[optB86b-vdW] hauerite (MnS2) (Pa-3): heat of formation = -0.58 eV per atom [experimental value: formation enthalpy = -53.5 kcal/mol (298 K)]
[MS2] cubic perovskite KNbO₃: heat of formation = -2.59 eV per atom [experimental value: KNbO3 (orthorhombic perovskite, Amm2): formation enthalpy = -1336 kJ/mol (powder, 298 K, oxide melt solution calorimetry with thermochemical cycle)]
[r2SCAN+D3] orthorhombic CoP: heat of formation = -0.56 eV per atom [experimental value: formation enthalpy = -146 kJ/mol (298 K)]
[PBE] monoclinic CuO (C2/c, No. 15): heat of formation = -0.57 eV per atom [experimental value: formation enthalpy = -155.2 kJ/mol (monoclinic, 298 K)]
[r2SCAN] uvarovite (Ca₃Cr₂Si₃O₁₂): heat of formation = -3.09 eV per atom [experimental value: formation enthalpy = -6034.6 kJ/mol (uvarovite, 298 K)]
[MS2] zinc-blende CdTe (F-43m): heat of formation = -0.40 eV per atom [experimental value: formation enthalpy = -22.1 kcal/mol (zincblende)]
[r2SCAN] MoI₂ (Cmce, No. 64): heat of formation = -0.47 eV per atom [experimental value: formation enthalpy = -105 kJ/mol, or -0.363 eV/atom]
[MACE-MPA-0 (a learned potential that was trained on PBE), at its own relaxed structure and not DFT's] C14 Laves phase NbFe₂: heat of formation = -0.13 eV per atom [experimental value: formation enthalpy = -61.4 kJ/mol (C14)]
[r2SCAN+D3] BaMgF₄ (Cmc2₁, No. 36): heat of formation = -4.05 eV per atom
[r2SCAN] anglesite (PbSO4) (Pnma): heat of formation = -1.59 eV per atom [experimental value: formation enthalpy = -219.5 kcal/mol (single crystal, 298 K)]
[vdW-DF3-opt2] Ga2SnGeS6 (Fdd2): heat of formation = -0.53 eV per atom
[OFR2] FeB-type TiSi: heat of formation = -0.76 eV per atom [experimental value: formation enthalpy = -145 kJ/mol, or -0.752 eV/atom (direct reaction calorimetry)]